crystal; symmetry; system; method; volume per atom [Å³ per atom]; expt.
TiTaAl4; Amm2; -2% biaxial strain in the (010) plane; DFT-PBE; 15.6; -
Rb2GeS3; C2/m, no. 12; -; PET-OMat-S (machine-learned potential); 32.5; volume 30.40 Å³/atom (296 K, diffraction)